{"compound": "BaSrCd2Zn2", "space_group": "P-3m1", "method": "r2SCAN meta-GGA", "formation enthalpy [eV per atom]": -0.3}
{"compound": "TaPtAl", "space_group": "F-43m", "method": "DFT (PBEsol)", "electron effective mass m* [m₀]": 0.14}
{"compound": "B3AlP2Sb2", "space_group": "P3m1", "method": "MACE-MPA-0 (machine-learned potential)", "remark": "doubtful: it relaxed to a cell whose proportions differ from the given one's by over 8%", "volume per atom [A^3/atom]": 17}
{"compound": "ordered In0.5Ga0.5Se", "space_group": "P3m1, No. 156", "system": "0.5 GPa", "method": "vdW-DF3-opt1", "volume per atom [A^3/atom]": 26}
{"compound": "ordered HgS0.625Te0.375", "space_group": "P3m1, No. 156", "method": "Stillinger-Weber (force field)", "isotropic shear modulus μ (Hill approximation) [GPa]": 16.78, "Hill Young's modulus EH [GPa]": 45.62, "elastic constant C11 [GPa]": 72.88, "elastic constant C12 [GPa]": 42.92, "elastic constant C13 [GPa]": 42.07, "elastic constant C33 [GPa]": 88.12}
{"compound": "tin ditelluride", "space_group": "R-3m, No. 166", "method": "HSE06+D3(BJ)", "density of electronic states g(E) within roughly 0.2 eV on either side of the Fermi level [states/eV per atom]": 0.428, "mean Fermi speed [10⁵ m/s]": 6.691}
{"compound": "CuBa2LiP2", "space_group": "P-6m2, No. 187", "method": "MVS", "reciprocal of the direction-averaged inverse hole effective mass [m₀]": 0.268}
{"compound": "ordered GaP0.25As0.75", "space_group": "I-42m, No. 121", "system": "with the lattice vectors of Al4PAs3", "method": "AK13", "theoretical Eg [eV]": 1.7, "experiment": "GaP0.25As0.75 (alloy, F-43m): band gap = 1.72 eV (film, photoluminescence)"}
{"compound": "Ir2PdAl3", "space_group": "P4/mmm", "method": "r2SCAN meta-GGA", "volume per atom [A^3/atom]": 14}
{"compound": "Ag2H6N2IBr", "space_group": "Pm, No. 6", "method": "DFT (PBEsol)", "polycrystalline P-wave velocity [km/s]": 1.980, "polycrystalline shear wave velocity [km/s]": 1.093, "Debye temperature from elastic constants [K]": 147.6}
{"compound": "KBa2SbO5", "space_group": "Immm", "method": "r2SCAN meta-GGA", "electron effective mass m* [m₀]": 0.46}
{"compound": "Hf2NbTiCr2N6", "space_group": "C2, No. 5", "method": "DFT (PBEsol)", "remark": "doubtful: the cell and its end members may not have kept one structure", "E_mix (ref. CrTiHfN3 and CrNbHfN3, both Imm2) [meV atom⁻¹]": 0.213}
{"compound": "sulfurous dichloride", "space_group": "P21/m, No. 11", "system": "4 GPa", "method": "optB88-vdW", "remark": "doubtful: it relaxed to a cell whose proportions differ from the given one's by over 8%", "lowest q = 0 optical phonon frequency ν_opt (minus sign if imaginary) [1/cm]": 77.29}
{"compound": "ordered TiPtNiIn0.5Al0.5", "space_group": "P-4m2, No. 115", "method": "r2SCAN meta-GGA", "lowest q = 0 optical phonon frequency ν_opt (minus sign if imaginary) [1/cm]": 63.69}
{"compound": "Cu2AuBiSe4", "space_group": "I-42m", "method": "r2SCAN meta-GGA", "density of electronic states g(E) within roughly 0.4 eV on either side of the Fermi level [states/eV per atom]": 0.593, "frequency of the highest optical mode at Γ in the computed cell [1/cm]": 192.1}
{"compound": "2H-zinc(II) selenide", "method": "PBEsol+D3(BJ)", "remark": "without LO-TO splitting", "highest phonon wavenumber at q = 0 (without LO–TO splitting) [1/cm]": 226, "experiment": "ZnSe (zinc blende, F-43m): highest zone-centre phonon = 205 cm⁻¹ (powder, 300 K, Raman scattering)"}
{"compound": "LiZnN", "space_group": "F-43m", "system": "+1% uniaxial strain along [111], other dimensions held", "method": "PET-OMat-S+D3(BJ) (machine-learned potential)", "lowest q = 0 optical phonon frequency ν_opt (minus sign if imaginary) [1/cm]": 337.9}
{"compound": "Tl3TeBr", "space_group": "C2/m", "system": "+1.5% biaxial strain in the (100) plane", "method": "HSE06 hybrid DFT", "theoretical smallest direct gap [eV]": 1.166, "E_strain [meV atom⁻¹]": 0.961, "mean in-plane stress σ∥ (positive = tensile) [GPa]": 0.251}
{"compound": "CoNiGeSi3", "space_group": "R3m", "system": "+1.6% uniaxial strain along [0001]", "method": "HSE06 hybrid DFT", "density of electronic states g(E) within roughly 0.2 eV on either side of the Fermi level [states/eV per atom]": 0.158, "E_strain [meV atom⁻¹]": 1.956, "uniaxial stress σ (positive in tension) [GPa]": 3.160}
{"compound": "Cd3SnSe4", "space_group": "I-42m", "system": "-1% uniaxial strain along [100]", "method": "DFT (PBEsol)", "remark": "without LO-TO splitting", "highest phonon wavenumber at q = 0 (without LO–TO splitting) [1/cm]": 176}
{"compound": "Ti2GeO", "space_group": "R3m, No. 160", "method": "MACE-MPA-0 (machine-learned potential)", "remark": "doubtful: it relaxed to a cell whose proportions differ from the given one's by over 8%", "volume per atom [A^3/atom]": 13}
{"compound": "Zn3Ga3SbAs2S3", "space_group": "Cm", "method": "PBEsol+D3(BJ)", "remark": "doubtful: it includes the strain energy of another functional's geometry", "E_mix (ref. ZnGaAsS and ZnGaSbS, both R3m) [meV atom⁻¹]": 1.864}
{"compound": "HgO", "space_group": "P3221", "system": "+4.5% biaxial strain in the (11-20) plane, other dimensions held", "method": "BLYP+D3(BJ)", "lowest q = 0 optical phonon frequency ν_opt (minus sign if imaginary) [1/cm]": 29.45}
{"compound": "AlGaNP", "space_group": "Cc, No. 9", "method": "evGW0@r2SCAN", "theoretical smallest direct gap [eV]": 2.581}
{"compound": "chalcopyrite magnesium germanium diphosphide", "method": "r2SCAN meta-GGA", "volume per atom [A^3/atom]": 22}
{"compound": "L12 Ir3Ta", "space_group": "Pm-3m, No. 221", "system": "2 GPa", "method": "PET-MAD-S 1.6 (machine-learned potential)", "volume per atom [A^3/atom]": 15, "experiment": "Ir3Ta (Pm-3m) at ambient pressure: volume = 14.67 Å³/atom (diffraction)"}
{"compound": "bismuth trioxide", "space_group": "R-3c, No. 167", "method": "PET-OMat-S (machine-learned potential)", "lowest q = 0 optical phonon frequency ν_opt (minus sign if imaginary) [1/cm]": 73.55}
{"compound": "MnCrV4", "space_group": "P4/mmm, No. 123", "method": "SCAN+rVV10", "volume per atom [A^3/atom]": 12}
{"compound": "ordered In1.5Ga0.5BAs3", "space_group": "P3m1, No. 156", "method": "DFT-LDA", "theoretical Eg [eV]": 0.0}
{"compound": "Y3Cu2PdIn3", "space_group": "P-62m", "method": "HSE06 hybrid DFT", "Debye temperature from elastic constants [K]": 278.8}
{"compound": "In2Al3As4Bi", "space_group": "R3m, No. 160", "method": "PET-OMAD-S (machine-learned potential)", "isotropic shear modulus μ (Hill approximation) [GPa]": 25.47, "Hill Young's modulus EH [GPa]": 66.13, "elastic constant C11 [GPa]": 92.01, "elastic constant C12 [GPa]": 38.01, "elastic constant C13 [GPa]": 31.72, "elastic constant C33 [GPa]": 104.1}
{"compound": "Cs2TeBr6", "space_group": "I4/mmm", "method": "DFT (PBEsol)", "lowest q = 0 optical phonon frequency ν_opt (minus sign if imaginary) [1/cm]": 28.62}